DFT results

Task: estimate the PBE0@PBE result for CaCO3 (calcium carbonate) (space group R-3c) (under 5 GPa).
Answer: calculated E_g (direct) 8.216 eV

Q: What does HSE06@PBE give for BaCaHf2O6 (space group P4/mmm) (on the lattice of BaSrHf2O6)?
A: The calculated electronic band gap is 5.43 eV.

Experiment gives GaSb (F-43m) a band gap of 0.72 eV (sphalerite, at Γ).
Task: estimate the r²SCAN result for zinc-blende GaSb (space group F-43m).
Answer: calculated E_g (direct) 0.392 eV

Task: estimate the PBEsol result for C2N2O2Sr (space group C2/c).
Answer: enthalpy of formation -1.17 eV atom⁻¹

Q: What does PET-OMat-S (machine-learned potential) give for Nb3WO8 (niobium tungsten oxide) (space group Cmmm)?
A: The mean atomic volume is 12.4 Å3/atom.

Task: estimate the PBE result for BaO2SeSn (space group P4/mmm).
Answer: enthalpy of formation -1.44 eV atom⁻¹

Task: estimate the PBEsol result for a two-dimensional structure of PbO (lead(II) oxide) (isotropic in-plane strain of +0.5%).
Answer: IP 4.66 eV

Q: What does LDA give for VSnS2Se2 (space group P3m1) (+1.6% biaxial strain in the (0001) plane)?
A: The mean atomic volume is 20.8 Å3/atom.

Task: estimate the PBE result for the Re-Ag compound ReAg (space group Pm-3m) (remark: without LO-TO splitting).
Answer: highest Γ-point phonon frequency 192 1/cm

Task: estimate the PBE result for BaSrHf2O6 (barium strontium hafnium oxide) (space group P4/mmm) (-0.8% (110) biaxial strain).
Answer: m_h* (harmonic average over directions) 1.153 m_e

Q: What does r²SCAN give for BaTaO3 (barium tantalum oxide) (space group Pm-3m)?
A: The electronic DOS in a window of about ±0.2 eV centered on the Fermi energy is 0.246 states/eV per atom.

Task: estimate the PBE+D3(BJ) result for Hf2SnPtS8 (hafnium tin platinum sulfide) (space group P2/m) (-2.4% uniaxial deformation along [100], cell otherwise fixed).
Answer: average nearest-neighbour interatomic distance 2.465 Å, shortest Hf nearest-neighbour distance 2.507 Å and longest Hf–neighbour distance in the first coordination sphere 2.539 Å

Q: What does PET-OMat-S (machine-learned potential) give for NaRu3Si2 (sodium ruthenium silicide) (space group P6/mmm)?
A: The K_0 is 149 GPa.

Experiment gives unstrained CrO3 (Ama2) an optical gap of 2.0 eV (crystalline).
Q: What does optB88-vdW give for CrO3 (space group Ama2) (+1% uniaxial strain along [100])?
A: The calculated electronic band gap is 1.81 eV.

Q: What does rSCAN give for the Pd-Co-Ga-Al compound PdCoGaAl (space group P4mm) (under 8 GPa)?
A: The electronic DOS in a window of about ±0.2 eV centered on the Fermi energy is 0.323 states/eV per atom, the mean carrier speed at the Fermi energy is 6.502 10⁵ m/s, the near-E_F spin polarization is 4.67 % and the largest local spin magnetic moment μ_spin is 0.891 μ_B.

Task: estimate the PBE result for the Ta-Nb-Mn-Al compound Ta2NbMn8Al (space group P3m1).
Answer: total magnetic moment per atom 0.00 μB/atom

Q: What does PET-OMAD-S (machine-learned potential) give for CSiV2 (space group P4/mmm) (remark: without LO-TO splitting)?
A: The highest Γ-point phonon frequency is 563 1/cm.

Task: estimate the r²SCAN result for CHfN5Nb5 (space group P3m1) (under 4 GPa).
Answer: a-axis length 3.135 Å, c-axis length 15.29 Å, ρ 9.252 g cm⁻³, average nearest-neighbour interatomic distance 2.190 Å, shortest Hf nearest-neighbour distance 2.187 Å and longest Hf–neighbour distance in the first coordination sphere 2.216 Å

As measured, BP (F-43m) has a smallest direct gap of 4.25 eV (film, photo- and electroreflectance).
Task: estimate the GFN1-xTB (tight binding) result for BP (space group P-6m2).
Answer: calculated E_g (direct) 0.736 eV

Q: What does PBE give for the Co-Au-Pd-Zn compound Co3Au3PdZn (space group P4mm)?
A: The electronic DOS in a window of about ±0.2 eV centered on the Fermi energy is 0.976 states/eV per atom, the near-E_F spin polarization is -72.08 % and the largest local spin magnetic moment μ_spin is 1.882 μ_B.

Q: What does rev-vdW-DF2 give for AgAlSb2Se5 (space group P3m1)?
A: The enthalpy of formation is -0.35 eV atom⁻¹.

Task: estimate the LDA+SOC result for the Ca-La compound Ca7La (space group P-6m2) (-2% (0001) biaxial strain).
Answer: electronic DOS in a window of about ±0.2 eV centered on the Fermi energy 1.566 states/eV per atom

Measurements on Co (Fm-3m) find a bulk modulus of 182 GPa (300 K).
Q: What does PBE give for Co (cobalt) (space group Fm-3m)?
A: The K_0 is 216 GPa.

Task: estimate the r²SCAN result for Pb2TiTaO6 (lead titanium tantalum oxide) (space group P4/mmm).
Answer: total magnetic moment per atom 0.08 μB/atom